Crystal  Symmetry  System  experimental value  Method  V/N [Å^3/atom]
Hg6SeTe5  P3m1  -  -  PBEsol  33.6
Ni₂PdRuGe₄  Pm  -1.5% biaxial strain in the (001) plane  -  PET-OMat-S (machine-learned potential)  14.6
wurtzite indium arsenide  -  -  InAs (F-43m): volume = 27.79 Å³/atom (diffraction)  GFN1-xTB (tight binding)  28.1
WGa₃Al₃O₁₂  R3  at 3 GPa  -  PBE  9.7
WNb₃HfC₅  R3m  +1% biaxial strain in the (0001) plane  -  PBEsol  11.2
wurtzite magnesium telluride  -  started as wurtzite  volume = 33.00 Å³/atom (diffraction)  PBEsol  33.4
Co₂Br₃I  P-6m2  -  -  LDA  23.2
Sn₂Cu₃Au₃  R-3m  -  -  MACE-MPA-0 (machine-learned potential)  17.3
AlZnPdSc  F-43m  -  -  PW91  16.3
Cu (copper)  -  -  volume = 11.81 Å³/atom (diffraction)  PW91  11.7
MoTiSi₄  Amm2  +1.2% biaxial strain in the (100) plane  -  SevenNet-l3i5 (machine-learned potential)  14.4
cubic lanthanum scandate  -  -  LaScO3 (Pnma): volume = 13.31 Å³/atom (diffraction)  LDA+U  12.7